At the r²SCAN level, hexagonal TiAgAl (space group P6₃/mmc) (using the TiPdAl cell parameters) (remark: without LO-TO splitting) shows a maximum zone-center phonon frequency (no LO-TO splitting) of 322 cm^-1.
According to PBEsol, Ga2S2Te (space group Cc) (+1.5% uniaxial strain along [100]) (remark: without LO-TO splitting) has a maximum zone-center phonon frequency (no LO-TO splitting) of 375 cm^-1.
According to r²SCAN, tetragonal Li₃AsO₄ (space group I4̄2m) has a cell volume per atom of 10.4 Å³/atom.
According to r²SCAN, tetragonal Lu₆Pb₃O₂ (space group I4/mmm) has a calculated bandgap energy of 0.00 eV.
At the r²SCAN level, wolframite NiWO₄ ((001) plane strained biaxially by +2%) (remark: not the ground state) shows a calculated bandgap energy of 1.86 eV. Measurements on unstrained NiWO4 (wolframite, P2/c) find a band gap of 2.97 eV.
According to GW (G0W0 from HSE06), monoclinic CaGeS₂ (space group Pm) (using the CaGeSe₂ cell parameters) has a calculated bandgap energy of 1.53 eV.
At the r²SCAN level, Ba2ZnGe (space group R3m) shows a theoretical density of 4.479 g cm⁻³, an average nearest-neighbour interatomic distance of 3.010 Å, a length of lattice vector a of 4.419 Å, a c-axis length of 27.14 Å and a mean distance d_avg of the 3 nearest atoms from the Zn site of 2.551 Å.
At the PBEsol level, cubic Co₂FeAl (space group Fm3̄m) (under uniaxial strain of -2.4% in the [001] direction) (remark: without LO-TO splitting) shows a maximum zone-center phonon frequency (no LO-TO splitting) of 370 cm^-1.
According to SevenNet-0 (machine-learned potential), Sr2ScTaO6 (space group P4/mmm) has a Hill shear modulus of 86.90 GPa, a polycrystalline Young's modulus (Hill) of 218.4 GPa, a stiffness matrix element C11 of 252.9 GPa, a stiffness matrix element C12 of 103.4 GPa, a stiffness matrix element C13 of 82.08 GPa and a stiffness matrix element C33 of 306.6 GPa.
At the PBEsol on HSE06 bands+SOC level, 2H-WTe₂ shows an electron mobility averaged over all directions at room temperature of 128.8 cm2/V·s, an in-plane (basal) electron mobility at room temperature of 137.8 cm2/V·s, a c-axis electron mobility at room temperature of 110.6 cm2/V·s, an isotropically averaged hole mobility (T = 300 K) of 703.2 cm2/V·s, a hole mobility perpendicular to the c axis at room temperature of 963.3 cm2/V·s and a μh,c (300 K) of 182.9 cm2/V·s.
At the HSE06 level, orthorhombic Cs₂TiSe₃ (space group Cmcm) ((010) in-plane biaxial strain of +2%, no out-of-plane cell relaxation) shows a lowest optical phonon frequency at Γ (imaginary shown as negative) of 27.28 cm^-1.
At the PBEsol level, Ba3SnN (space group Pm-3m) shows a cell volume per atom of 32.3 Å³/atom.
At the BEEF-vdW level, tetragonal Ba₃PtO₄ (space group I4/mmm) ((001) plane strained biaxially by +0.5%) (remark: without LO-TO splitting) shows a maximum zone-center phonon frequency (no LO-TO splitting) of 569 cm^-1.
At the RPA@r2SCAN level, tetragonal AlScZr₂ (space group P4mm) shows a formation energy from the elements of -0.23 eV/atom.
According to PBEsol+DMFT, tetragonal BaMn₂Sb₂ (space group I4/mmm) (remark: not the ground state) has a calculated bandgap energy of 0.00 eV. When BaMn2Sb2 (I4/mmm) is measured, the band gap is 0.41 eV (tetragonal ThCr2Si2-type, four-probe electrical resistivity).
At the MACE-MPA-0 (machine-learned potential) level, tetragonal ZnZrRh (space group P4/nmm) shows an ω_max(Γ) of the simulation cell of 197.2 cm^-1.